First-principles data

NiWO₄ (P2/c, No. 13) / HISS (remark: not the ground state) / lowest zone-centre optic mode frequency (negative when imaginary) 101.7 1/cm
LiO₈ (Cm, No. 8), +1.5% shear strain between [010] and [100] / r2SCAN / lowest zone-centre optic mode frequency (negative when imaginary) 35.40 1/cm
3R-WSe₂ (R3m, No. 160) / rVV10 / lowest zone-centre optic mode frequency (negative when imaginary) 164.0 1/cm / direction-averaged lattice contribution to the thermal conductivity at room temperature 30.36 W/mK / basal-plane (⊥ c) lattice thermal conductivity at room temperature 44.24 W/mK / average κ_L at room temperature (isotopically pure) 32.32 W/mK [experiment: WSe2 (P63/mmc): thermal conductivity = 2.45 W/(m K) (along c, 295 K, time-domain thermoreflectance), thermal conductivity = 40 W/(m K) (in the basal plane, 295 K, time-domain thermoreflectance)]
Sc₃In₃GaN₇ (R3m, No. 160), +0.5% biaxial strain in the (0001) plane / r2SCAN / lowest zone-centre optic mode frequency (negative when imaginary) 65.74 1/cm / mean electronic dielectric constant ε_∞ 8.809 / static refractive index n(0) averaged over directions 2.968